formula	symmetry	case	method	remark	result	observed
UFeGa5	P4/mmm	+2% uniaxial strain along [110]	DFT (PBEsol)	-	cell volume per atom 16.8 Å³ per atom	-
stannous telluride	Pnma	+2.4% biaxial strain in the (100) plane, other dimensions held	r2SCAN+rVV10	-	strain energy Es 8.003 meV per atom; mean in-plane stress (negative in compression) 1.567 GPa	-
VSn₂PtSe₈	P3m1	-	DFT (PBEsol)	-	net magnetization 0.11 μB per atom	-
Ti₂HfS₄Se₂	Cm	at 2 GPa	HSE12	-	theoretical lowest direct bandgap 1.095 eV	-
VPtSe₃Te	Cm	+3% biaxial strain in the (100) plane, other dimensions held	rev-vdW-DF2	-	net magnetization 0.16 μB per atom	-
TaW₄Co₄	I4/mmm	-	DFT (PBEsol)	-	formation energy per atom 0.14 eV per atom	-
C₆H₁₁AuCl₂S₃	P2₁2₁2₁	+2% uniaxial strain along [001]	r2SCAN+D3(BJ)	-	theoretical lowest direct bandgap 3.610 eV	-
Au2ZnGa3	Pn-3m	-	DFT (r2SCAN)	-	bulk elastic modulus 97 GPa	-
nickel diselenide	Pbca	-	rVV10	-	formation energy per atom -0.21 eV per atom	NiSe2 (Pa-3): formation enthalpy = -115.5 kJ/mol (298.15 K, direct reaction calorimetry)
Fe-langasite Ba₃Fe₃Si₂TaO₁₄	-	spins parallel	DFT (r2SCAN)	-	theoretical electronic band gap 2.28 eV	-
NbW₃Se₇Te	P3m1	+3% uniaxial strain along [1-100]	HSE06+D3(BJ)	-	cell volume per atom 20.0 Å³ per atom	-
PdPtFeTe₆	P312	-	DFT (PBEsol)	-	formation energy per atom -0.31 eV per atom	-
BeHg₄Se₅	I4̄	-	DFT (PBEsol)	-	cell volume per atom 26.0 Å³ per atom	-
InGa6P4As3	R3m	-	DFT (r2SCAN)	-	cell volume per atom 22.1 Å³ per atom	-
WAlO4	C2/m	-	DFT (PBEsol)	-	cell volume per atom 9.9 Å³ per atom	volume = 9.78 Å³/atom (diffraction)
KYbBr₃	Pm3̄m	+1.5% biaxial strain in the (111) plane, other dimensions held	GAM	-	effective mass of electrons 0.36 mₑ	-
BaZnS₂O₈	P3̄	-	DFT (r2SCAN)	-	formation energy per atom -2.05 eV per atom	-
Ni₃Cu₇	Cm	-	hybrid DFT (HSE06)	-	N(E) within ~0.2 eV of EF 0.350 states/eV per atom	-
Mg₂HgZnS₄	R3m	R3m order with 10% unlike pairs	hybrid DFT (HSE06)	-	formation energy per atom -1.05 eV per atom	-
BaScP₂O₈	P3̄m1	-	GAM	-	cell volume per atom 15.4 Å³ per atom	-
Sc₂GeTe₄	C2/m	-	DFT (PBEsol)	-	cell volume per atom 28.4 Å³ per atom	-
C₆H₁₂Bi₂O₈	P1̄	-	MACE-MPA-0+D3(BJ) (machine-learned potential)	doubtful: it relaxed to a cell whose proportions differ from the given one's by over 8%	cell volume per atom 12.0 Å³ per atom	-
AuInTeSe	P4mm	-	SevenNet-0 (machine-learned potential)	-	formation energy per atom -0.18 eV per atom	-
As4SO7	P-1	at 3 GPa	sX-LDA	-	theoretical lowest direct bandgap 3.564 eV	-
87R-carborundum	-	+0.8% biaxial strain in the (0001) plane	r2SCAN+D4	-	cell volume per atom 10.4 Å³ per atom	unstrained SiC (R3m): volume = 10.35 Å³/atom (diffraction)
Nb4Mo3Ni2	P-3m1	-2.25% uniaxial strain along [1-100]	SevenNet-l3i5 (machine-learned potential)	-	cell volume per atom 15.9 Å³ per atom	-
CeFe₂Al₃	P6/mmm	-	DFT (PBEsol)	not the ground state; without LO-TO splitting	top zone-centre optical mode 478 cm-1	-
dinitrogen oxide	Pnma	at 2 GPa	r2SCAN+D3(BJ)	-	theoretical electronic band gap 6.06 eV	-
Pd5NiGe4	Pm	-	DFT (PBEsol)	-	cell volume per atom 15.2 Å³ per atom	-
trirutile Cr₂TeO₆	-	spins alternating (100) planes	MS2	doubtful: it includes the strain energy of another functional's geometry	energy difference ΔE relative to the ferromagnetically initialised solution -30.16 meV per Cr atom	-
Ti₇In₄	R3̄m	-0.5% uniaxial strain along [0001]	DFT (PBEsol)	doubtful	highest spin moment of any atom 0.000 Bohr magnetons	-
VPtS₃Se	Pm	-	rev-vdW-DF2	doubtful: the cells may differ in a second way, such as a distortion that only some of them made, so their differences needn't come from the stated change	reflectivity at 589 nm 45.41 %; refractive index n (λ = 589 nm) 3.822; Im(ñ) at 589 nm 2.180	-